Q: What does r2SCAN+rVV10 give for Cs2RbAs in P63/mmc (remark: may be too low, without LO-TO splitting)?
A: The highest phonon frequency ω_max is 107 cm-1.

Task: estimate the r2SCAN+rVV10 result for YAlC in No. 63.
Answer: highest phonon frequency ω_max 648 cm-1, average phonon frequency 322 cm-1, ΘD from the first moment of the phonon DOS 619 K, maximum phonon gap width Δω_max 71 cm-1, vibrational zero-point energy 60.0 meV per atom and constant-volume specific heat capacity at 298 K 0.469 J g⁻¹ K⁻¹

Q: What does r2SCAN+rVV10 give for TeSe2 in R-3m (remark: has imaginary modes; may be too low, without LO-TO splitting)?
A: The highest phonon frequency ω_max is 227 cm-1.

Q: What does DFT (r2SCAN) give for NaBO2 in No. 167?
A: The highest phonon frequency ω_max is 1589 cm-1, the average phonon frequency is 527 cm-1, the ΘD from the first moment of the phonon DOS is 1011 K, the maximum phonon gap width Δω_max is 188 cm-1, the vibrational zero-point energy is 98.0 meV per atom and the constant-volume specific heat capacity at 298 K is 0.977 J g⁻¹ K⁻¹.

Q: What does DFT (r2SCAN) give for AgRu3O12 in No. 161 (remark: has imaginary modes; may be too low, without LO-TO splitting)?
A: The highest phonon frequency ω_max is 971 cm-1.

Q: What does DFT (r2SCAN) give for scheelite-type LiScF4?
A: The highest phonon frequency ω_max is 649 cm-1, the highest zone-center longitudinal optical phonon frequency is 649 cm-1, the average phonon frequency is 322 cm-1, the ΘD from the first moment of the phonon DOS is 618 K, the maximum phonon gap width Δω_max is 0 cm-1 and the vibrational zero-point energy is 59.9 meV per atom.

Task: estimate the r2SCAN+U result for WMo2O6 in No. 136.
Answer: highest phonon frequency ω_max 820 cm-1, average phonon frequency 377 cm-1, ΘD from the first moment of the phonon DOS 724 K, maximum phonon gap width Δω_max 64 cm-1, vibrational zero-point energy 70.2 meV per atom and constant-volume specific heat capacity at 298 K 0.356 J g⁻¹ K⁻¹

Q: What does DFT (r2SCAN) give for ThTa2O7 in No. 12?
A: The highest phonon frequency ω_max is 896 cm-1, the highest zone-center longitudinal optical phonon frequency is 828 cm-1, the average phonon frequency is 363 cm-1, the ΘD from the first moment of the phonon DOS is 697 K, the maximum phonon gap width Δω_max is 0 cm-1 and the vibrational zero-point energy is 67.6 meV per atom.

Task: estimate the DFT (r2SCAN) result for chalcopyrite-type LiPN2.
Answer: highest phonon frequency ω_max 1181 cm-1, highest zone-center longitudinal optical phonon frequency 1181 cm-1, average phonon frequency 577 cm-1, ΘD from the first moment of the phonon DOS 1107 K, maximum phonon gap width Δω_max 84 cm-1 and vibrational zero-point energy 107.3 meV per atom

Task: estimate the r2SCAN+rVV10 result for KHg(CN)2I in No. 63.
Answer: highest phonon frequency ω_max 2241 cm-1, average phonon frequency 366 cm-1, ΘD from the first moment of the phonon DOS 702 K, maximum phonon gap width Δω_max 1802 cm-1, vibrational zero-point energy 68.1 meV per atom and constant-volume specific heat capacity at 298 K 0.348 J g⁻¹ K⁻¹

Task: estimate the r2SCAN+rVV10 result for In2AlSb3 in No. 119.
Answer: highest phonon frequency ω_max 316 cm-1, highest zone-center longitudinal optical phonon frequency 316 cm-1, average phonon frequency 144 cm-1, ΘD from the first moment of the phonon DOS 276 K, maximum phonon gap width Δω_max 70 cm-1 and vibrational zero-point energy 26.8 meV per atom

Q: What does r2SCAN+rVV10 give for ZrTeSeS in No. 11 (remark: may be too low, without LO-TO splitting)?
A: The highest phonon frequency ω_max is 330 cm-1.

Q: What does r2SCAN+rVV10 give for BaDyCuTe3 in Cmcm?
A: The highest phonon frequency ω_max is 173 cm-1, the highest zone-center longitudinal optical phonon frequency is 173 cm-1, the average phonon frequency is 98 cm-1, the ΘD from the first moment of the phonon DOS is 188 K, the maximum phonon gap width Δω_max is 0 cm-1 and the vibrational zero-point energy is 18.2 meV per atom.

Task: estimate the r2SCAN+U result for Sr3CoScO6 in No. 167.
Answer: highest phonon frequency ω_max 631 cm-1, highest zone-center longitudinal optical phonon frequency 631 cm-1, average phonon frequency 323 cm-1, ΘD from the first moment of the phonon DOS 620 K, maximum phonon gap width Δω_max 0 cm-1 and vibrational zero-point energy 60.1 meV per atom

Q: What does DFT (r2SCAN) give for AuSiAs in No. 5?
A: The highest phonon frequency ω_max is 437 cm-1, the highest zone-center longitudinal optical phonon frequency is 434 cm-1, the average phonon frequency is 211 cm-1, the ΘD from the first moment of the phonon DOS is 405 K, the maximum phonon gap width Δω_max is 87 cm-1 and the vibrational zero-point energy is 39.3 meV per atom.

Task: estimate the DFT (r2SCAN) result for KZnBe3F9 in No. 188.
Answer: highest phonon frequency ω_max 993 cm-1, average phonon frequency 378 cm-1, ΘD from the first moment of the phonon DOS 725 K, maximum phonon gap width Δω_max 74 cm-1, vibrational zero-point energy 70.3 meV per atom and constant-volume specific heat capacity at 298 K 0.856 J g⁻¹ K⁻¹

Task: estimate the r2SCAN+rVV10 result for Bi6MnTe10 in R-3m (remark: may be too low, without LO-TO splitting).
Answer: highest phonon frequency ω_max 156 cm-1

Q: What does r2SCAN+U give for Sr3Fe2PtO9 in P-3m1 (remark: has imaginary modes; may be too low, without LO-TO splitting)?
A: The highest phonon frequency ω_max is 687 cm-1.

Task: estimate the DFT (r2SCAN) result for LaRu2Si2 in No. 139.
Answer: highest phonon frequency ω_max 396 cm-1, average phonon frequency 229 cm-1, ΘD from the first moment of the phonon DOS 438 K, maximum phonon gap width Δω_max 85 cm-1, vibrational zero-point energy 42.5 meV per atom and constant-volume specific heat capacity at 298 K 0.279 J g⁻¹ K⁻¹
Experiment gives LaRu2Si2 (I4/mmm) a Debye temperature of 320 K (polycrystal, calorimetric, low-temperature specific heat).

Task: estimate the DFT (r2SCAN) result for InGa3N4 in P-43m.
Answer: highest phonon frequency ω_max 690 cm-1, highest zone-center longitudinal optical phonon frequency 688 cm-1, average phonon frequency 395 cm-1, ΘD from the first moment of the phonon DOS 757 K, maximum phonon gap width Δω_max 193 cm-1 and vibrational zero-point energy 73.4 meV per atom

Q: What does DFT (r2SCAN) give for BaCu2RhF8 in No. 12 (remark: has imaginary modes; may be too low, without LO-TO splitting)?
A: The highest phonon frequency ω_max is 529 cm-1.

Task: estimate the r2SCAN+U result for Ba2V3O9 in No. 4.
Answer: highest phonon frequency ω_max 969 cm-1, highest zone-center longitudinal optical phonon frequency 963 cm-1, average phonon frequency 367 cm-1, ΘD from the first moment of the phonon DOS 704 K, maximum phonon gap width Δω_max 180 cm-1 and vibrational zero-point energy 68.2 meV per atom

Q: What does DFT (r2SCAN) give for SrZnZr2N4 in No. 63?
A: The highest phonon frequency ω_max is 778 cm-1, the highest zone-center longitudinal optical phonon frequency is 778 cm-1, the average phonon frequency is 323 cm-1, the ΘD from the first moment of the phonon DOS is 620 K, the maximum phonon gap width Δω_max is 0 cm-1 and the vibrational zero-point energy is 60.1 meV per atom.

Q: What does DFT (r2SCAN) give for Zn2SiO4-IV?
A: The highest phonon frequency ω_max is 1005 cm-1, the highest zone-center longitudinal optical phonon frequency is 1005 cm-1, the average phonon frequency is 423 cm-1, the ΘD from the first moment of the phonon DOS is 811 K, the maximum phonon gap width Δω_max is 203 cm-1 and the vibrational zero-point energy is 78.6 meV per atom.
In experiments on Zn2SiO4 (willemite, R-3), the Debye temperature is 815 K (298 K, calorimetric, effective value from heat capacity at room temperature).

Q: What does r2SCAN+rVV10 give for zinc-blende HgSe in F-43m (remark: may be too low, without LO-TO splitting)?
A: The highest phonon frequency ω_max is 181 cm-1.

Q: What does DFT (r2SCAN) give for GaNb3(PO4)6 in No. 146?
A: The highest phonon frequency ω_max is 1307 cm-1, the highest zone-center longitudinal optical phonon frequency is 1307 cm-1, the average phonon frequency is 507 cm-1, the ΘD from the first moment of the phonon DOS is 972 K, the maximum phonon gap width Δω_max is 243 cm-1 and the vibrational zero-point energy is 94.2 meV per atom.

Q: What does r2SCAN+rVV10 give for ordered InAs0.75P0.25 in No. 25?
A: The highest phonon frequency ω_max is 325 cm-1, the highest zone-center longitudinal optical phonon frequency is 322 cm-1, the average phonon frequency is 162 cm-1, the ΘD from the first moment of the phonon DOS is 310 K, the maximum phonon gap width Δω_max is 66 cm-1 and the vibrational zero-point energy is 30.1 meV per atom.

Q: What does DFT (r2SCAN) give for CuMgPu2O8 in Cmmm (remark: has imaginary modes; may be too low, without LO-TO splitting)?
A: The highest phonon frequency ω_max is 741 cm-1.

Task: estimate the r2SCAN+rVV10 result for ordered CdSe0.5S0.5 in No. 156.
Answer: highest phonon frequency ω_max 293 cm-1, highest zone-center longitudinal optical phonon frequency 293 cm-1, average phonon frequency 148 cm-1, ΘD from the first moment of the phonon DOS 284 K, maximum phonon gap width Δω_max 38 cm-1 and vibrational zero-point energy 27.6 meV per atom

Q: What does r2SCAN+U+rVV10 give for MnCl2·2H2O in No. 12 (remark: has imaginary modes)?
A: The highest phonon frequency ω_max is 3677 cm-1 and the highest zone-center longitudinal optical phonon frequency is 3676 cm-1.

Task: estimate the r2SCAN+U result for Ba2V2O5 in P4/mmm (remark: has imaginary modes; may be too low, without LO-TO splitting).
Answer: highest phonon frequency ω_max 631 cm-1

Q: What does DFT (r2SCAN) give for alpha-cristobalite GaPO4?
A: The highest phonon frequency ω_max is 1209 cm-1, the highest zone-center longitudinal optical phonon frequency is 1209 cm-1, the average phonon frequency is 505 cm-1, the ΘD from the first moment of the phonon DOS is 968 K, the maximum phonon gap width Δω_max is 348 cm-1 and the vibrational zero-point energy is 93.8 meV per atom.